NaZrS2 (R-3m): calculated and measured properties

Lattice constant a. Calculations give 3.676 Å with r²SCAN. Measurements give 3.666 Å.

Lattice constant c. Calculations give 20.3 Å with r²SCAN. Experiment gives 20.477 Å (3-layer polytype, powder X-ray diffraction) and 20.35 Å (Ia (α-NaFeO2 type), X-ray powder diffraction).